Ge4SF6 in R3
functional: HSE06+D3(BJ)
remark: without LO-TO splitting
highest zone-center phonon: 539 cm-1

Na2ZnSiTe4 in I-4
functional: DFT (r2SCAN)
remark: without LO-TO splitting
highest zone-center phonon: 353 cm-1

rutile SnO2 in P42/mnm
functional: DFT (PBEsol)
remark: without LO-TO splitting
highest zone-center phonon: 733 cm-1
observed: highest zone-centre phonon 781 cm⁻¹ (Raman)

PdSe2Br2Cl4 in P-1
functional: rVV10
remark: without LO-TO splitting
highest zone-center phonon: 355 cm-1

YGaO3 in R-3c
functional: hybrid DFT (HSE06)
remark: without LO-TO splitting
highest zone-center phonon: 735 cm-1

Ga5N4Sb in I-4m2
functional: GFN1-xTB (tight binding)
remark: without LO-TO splitting
highest zone-center phonon: 494 cm-1

BaAgSi6 in P4/mmm
functional: PET-OMat-S (machine-learned potential)
remark: without LO-TO splitting
highest zone-center phonon: 393 cm-1

BaCu2SiSe2Te2 in C2
functional: PET-MAD-S 1.6 (machine-learned potential)
remark: without LO-TO splitting
highest zone-center phonon: 408 cm-1